Calculated properties

Measurements on VNdO4 (I41/amd) find a volume of 14.39 Å³/atom (diffraction). With PBE0, we obtain for VNdO4 [I4_1/amd, tetragonal] a cell volume per atom of 14.5 Å3/atom. As measured, CeSn3 (Pm-3m) has a volume of 26.14 Å³/atom (diffraction). Calculations on CeSn3 [Pm-3m] with vdW-DF-cx yield a cell volume per atom of 25.2 Å3/atom. In experiments on SnMnNi2 (Fm-3m), the volume is 13.91 Å³/atom (diffraction). Calculations on Heusler SnMnNi2 [Fm-3m, cubic] with DFT (r2SCAN) yield a cell volume per atom of 13.7 Å3/atom. Measurements on Na2ZnGe2Se6 (I4/mcm) find a volume of 25.62 Å³/atom (293 K, diffraction). With DFT (r2SCAN), we obtain for Na2ZnGe2Se6 [I4/mcm] a cell volume per atom of 26.5 Å3/atom. Measurements on IrAs2 (P21/c) find a volume of 17.34 Å³/atom (diffraction). Calculations on iridarsenite (IrAs2) [P21/c] with vdW-DF-cx yield a cell volume per atom of 17.5 Å3/atom. Experiment gives Zn3P2S8 (P-4n2) a volume of 21.31 Å³/atom (diffraction). Calculations on Zn3P2S8 [P-4n2, tetragonal] with B3LYP yield a cell volume per atom of 23.1 Å3/atom. As measured, CeSi (Pnma) has a volume of 24.42 Å³/atom (diffraction). With DFT (PBE), we obtain for CeSi [Pnma, orthorhombic] a cell volume per atom of 23.4 Å3/atom. In experiments on Sb (R-3m), the volume is 30.20 Å³/atom (diffraction). Calculations on rhombohedral Sb [R-3m] with DFT (r2SCAN) yield a cell volume per atom of 31.6 Å3/atom. As measured, TiRh3 (Pm-3m) has a volume of 13.96 Å³/atom (diffraction). Calculations on TiRh3 [Pm-3m] with hybrid DFT (HSE06) yield a cell volume per atom of 13.7 Å3/atom. In the lab, U3Si (I4/mcm) shows a volume of 19.77 Å³/atom (diffraction). Calculations on tetragonal U3Si with hybrid DFT (HSE06) yield a cell volume per atom of 19.4 Å3/atom. Experiment gives AlN (P63mc) a volume of 10.43 Å³/atom (diffraction). Calculations on 2H-AlN with MS2 yield a cell volume per atom of 10.4 Å3/atom. As measured, YSi2 (P6/mmm) has a volume of 17.71 Å³/atom (diffraction). With vdW-DF2, we obtain for YSi2 [P6/mmm] a cell volume per atom of 20.6 Å3/atom. Calculations on HgTlCl3 [Pnma, orthorhombic] with B3LYP (remark: it relaxed far from the starting structure) yield a cell volume per atom of 35.5 Å3/atom. As measured, In2Na2GeSe6 (Cc) has a volume of 28.33 Å³/atom (293 K, diffraction). With r2SCAN+D4, we obtain for In2Na2GeSe6 [Cc, monoclinic] a cell volume per atom of 28.7 Å3/atom. Experiment gives PtS (P42/mmc) a volume of 18.36 Å³/atom (diffraction). With SCAN, we obtain for PtS [P4_2/mmc, tetragonal] a cell volume per atom of 18.4 Å3/atom. With RPBE, we obtain for chalcopyrite GaCuTe2 [I-42d, tetragonal] a cell volume per atom of 29.4 Å3/atom.